Cr₂MoO₉ (P4/mmm, #123), at a pressure of 10 GPa; PET-MAD-S 1.6 (machine-learned potential); volume 12 Å³ per atom
Al₄Te₂SeS (P31m, #157); PBE+D3(BJ); volume 26 Å³ per atom
InAlO₃ (R32, #155), ε_biax = -1% in the (101̄0) plane; GGA-PBEsol; volume 10 Å³ per atom
Mo₂SSe₂Te (P3m1, #156); MACE-MPA-0+D3(BJ) (machine-learned potential); volume 21 Å³ per atom
stannite Cu2MnSnS4 (I-42m), +0.75% uniaxial strain along [100]; GGA-PBE; volume 21 Å³ per atom
PtNiGeSi (Pmn2₁, #31), ε_biax = +2.25% in the (100) plane; MACE-MPA-0 (machine-learned potential); volume 15 Å³ per atom
EuSrHfZrO6 (F-43m), at 4 GPa; GGA-PBE; volume 14 Å³ per atom
Ti₂MoN₃ (I4/mmm, #139), at a pressure of 12 GPa; GGA-PBEsol; volume 9 Å³ per atom
InGaSe2 (P4/ncc); rev-vdW-DF2; volume 26 Å³ per atom
Sc₂GaAlO₆ (P6̄m2, #187), +2.4% uniaxial strain parallel to [112̄0]; GGA-PBEsol; volume 11 Å³ per atom
HfSeTe (P6̄m2, #187); rev-vdW-DF2; volume 27 Å³ per atom
Co₃NiSn₄ (R3, #146); PET-OMat-S (machine-learned potential); volume 16 Å³ per atom
Ge₃Si₅ (Cm, #8), ε_biax = +1.5% in the (100) plane; PET-OMat-S (machine-learned potential); volume 23 Å³ per atom
BiSbSeTe₂ (Cm, #8); r2SCAN+D3(BJ); volume 32 Å³ per atom
Sn₃GeO₈ (I4̄2m, #121); rigid-ion Morse (force field); volume 11 Å³ per atom
wurtzite magnesium sulphide, initially wurtzite; MACE-MPA-0 (machine-learned potential); volume 23 Å³ per atom; vs measured: MgS (Fm-3m): volume = 17.61 Å³/atom (diffraction)